{"compound": "YAl3N4", "space_group": "P3m1", "system": "C substituting for N (site 2 of 4), 1 in 16", "method": "r²SCAN", "remark": "doubtful: it includes the strain energy of another functional's geometry", "substitution energy [eV]": 4.56}
{"compound": "(1 0 0) As1 In3 Sb2 surface", "space_group": "I-4m2, tetragonal", "system": "6.8 Å film", "method": "DFT-LDA", "remark": "doubtful: it includes the strain energy of another functional's geometry", "surface energy [J/m²]": 0.58}
{"compound": "(0 1 0) M'-YTaO4 surface", "system": "11.1 Å film", "method": "GGA-PBE", "calculated band gap [eV]": 4.21, "expt.": "YTaO4 (P2/c): optical gap = 5.1 eV (at an unstated temperature, from absorption and luminescence, on a powder)"}
{"compound": "(10-10) Al1 Cd1 surface", "space_group": "R-3m, rhombohedral", "system": "4.3 Å film", "method": "GGA-PBEsol", "remark": "doubtful", "density of states within about 0.2 eV of the Fermi level [states/eV per atom]": 0.457}